DFT results

Compound; Method; Remark; Highest optical phonon frequency at Γ [cm-1]; lab value
zinc-blende CdS; GGA-PBE; without LO-TO splitting; 218; CdS (F-43m): highest zone-centre phonon = 246 cm⁻¹ (film, 4.1 nm, 100 K, in situ resonant Raman)